Computed values

ZrRuSiN (space group R3m, no. 160)
functional: PET-OMat-S (machine-learned potential)
remark: doubtful: it relaxed to a cell whose proportions differ from the given one's by over 8%
frequency of the lowest Γ-point optical mode (negative values denote imaginary frequencies): 94.44 cm⁻¹

GdRuNiSi2 (space group I-4m2), +1.5% uniaxial strain along [001]
functional: DFT (PBE)
a: 3.969 Å
unit-cell parameter c: 10.22 Å
mass density: 7.697 g/cc
average nearest-neighbor distance: 2.507 Å
distance from silicon to the closest atom in its first coordination shell: 2.364 Å
maximum first-shell Si–neighbour separation r_max: 2.542 Å

ZrS2 (space group P42/nmc)
functional: HSE06 hybrid DFT
theoretical E_gap: 1.59 eV
expt.: ZrS2 (phase not stated): band gap 1.68 eV (indirect)

TiMoS3Se (space group P3m1, no. 156)
functional: GFN1-xTB (tight binding)
remark: doubtful: it relaxed to a cell whose proportions differ from the given one's by over 8%
Voigt–Reuss–Hill shear modulus: 16.75 GPa
Hill Young's modulus E_H: 45.35 GPa
elastic stiffness c11: 124.3 GPa
elastic stiffness c12: 45.17 GPa
elastic stiffness c13: 17.04 GPa

B2 RuAl (space group Pm-3m), +2.4% biaxial strain in the (001) plane, other dimensions held
functional: DFT (PBE)
theoretical E_gap: 0.00 eV
expt.: unstrained RuAl (Pm-3m): band gap 0 eV (metallic, no gap)

Na7LiB4O10 (space group P1, no. 1), (001) biaxial strain, ε = +1%
functional: HSE06@PBE
theoretical minimum direct band gap: 5.387 eV

In2Ga2P3As (space group Pmm2, no. 25), -2% uniaxial deformation along [100]
functional: PBE+D3
theoretical minimum direct band gap: 0.569 eV

ordered Sn0.1Ge0.7Si0.2 (space group R3m, no. 160), (0001) biaxial strain, ε = -1%
functional: optB88-vdW
theoretical E_gap: 0.00 eV